LiHf2Cl6 (P-31m), at 1 GPa / HISS / calculated band gap: 0.0 eV
Cu2Ba2PSbF2 (P4mm) / r²SCAN / ΔHf: -1.9 eV atom⁻¹
MoTiNb2 (P4/mmm), -0.5% uniaxial strain along [001] / CHGNet 0.3.0 (machine-learned potential) / E_strain: 0.090 meV/atom / uniaxial stress (tension positive): -0.328 GPa
Ni3CaSiGe3O12 (R-3) / PET-OMat-S (machine-learned potential) / B0: 202 GPa
Nb10Mo (C2/m), at 6 GPa / r²SCAN / volume: 17 Å³ per atom
InCu7O4 (C2/m) / rSCAN (remark: doubtful: it includes the strain energy of another functional's geometry) / ΔHf: -0.5 eV atom⁻¹
PtCo5TaTi (Pmm2) / PBEsol / lowest zone-centre optic mode frequency (negative when imaginary): 120.5 1/cm
Zr2Hf2Se7Te (Pm), -0.75% uniaxial strain along [100] / B3PW91 / calculated band gap: 0.8 eV
AuAg2Pd4 (Immm) / r²SCAN / volume: 16 Å³ per atom
Ir5Fe3 (P2/m) / LDA / average DOS within approximately ±0.4 eV of the Fermi level: 1.068 states/eV per atom / maximum local spin moment: 2.047 μB
Ag3TiZr2 (P4/mmm) / r²SCAN / crystallographic density Dx: 8.186 g/cc / average distance from each atom to its closest neighbor: 2.923 angstrom / lattice parameter a: 2.958 angstrom / unit cell dimension c: 12.84 angstrom / first-shell ⟨d⟩ at the Ag site: 3.097 angstrom
GePS (C2/m) / rev-vdW-DF2 / calculated band gap: 0.0 eV
Ni5CoFe4Mn2 (Pmm2), -1% uniaxial strain along [010] / MEAM (force field) / E_strain: 0.589 meV/atom / uniaxial stress (tension positive): -1.595 GPa
CdUSr2O6 (Fm-3m) / HSE06 / crystallographic density Dx: 6.678 g/cc / average distance from each atom to its closest neighbor: 2.255 angstrom / lattice parameter a: 8.519 angstrom / mean distance between the strontium site and the 12 closest atoms: 3.013 angstrom
AlScZnTe4 (I-4) / PBEsol / calculated band gap: 1.4 eV
Ni2YP2 (Fddd) / r²SCAN / crystallographic density Dx: 5.974 g/cc / average distance from each atom to its closest neighbor: 2.323 angstrom / lattice parameter a: 5.544 angstrom / b-axis lattice constant: 9.404 angstrom / unit cell dimension c: 11.44 angstrom / mean distance between the phosphorus site and the 4 closest atoms: 2.200 angstrom
C3H5N9 (P-1) / HSE06+D3 / lattice parameter a: 4.888 angstrom / b-axis lattice constant: 5.880 angstrom / unit cell dimension c: 12.11 angstrom / crystallographic density Dx: 1.661 g/cc / average distance from each atom to its closest neighbor: 1.186 angstrom / minimum distance from H to its nearest neighbors: 1.017 angstrom
Bi2CuNaO2Se2 (P-4m2) / AM05 / average electron effective mass: 0.13 m_0
KYSrSe3 (Cmcm) / PBEsol (remark: doubtful: the cell may not be fully relaxed) / volume: 53 Å³ per atom
ordered Ge0.5Si0.5O2 (C222_1) / GW (G0W0@PBE) / calculated smallest direct gap: 7.448 eV
CuNb2Hf (P4/mmm) / r²SCAN (remark: doubtful) / mean carrier speed at the Fermi energy: 3.030 10⁵ m/s
Sr2ZrTiO6 (P21/c), on the lattice of Sr2ZrSnO6 / r²SCAN / calculated smallest direct gap: 2.953 eV
kesterite SnZnCu2Se4 (I-4) / PET-MAD-S 1.6 (machine-learned potential) / volume: 23 Å³ per atom; vs measured: SnZnCu2Se4 (I-42m): volume = 22.93 Å³/atom (diffraction)
Pb2InPd9 (P-3m1) / PBEsol / average DOS within approximately ±0.4 eV of the Fermi level: 0.656 states/eV per atom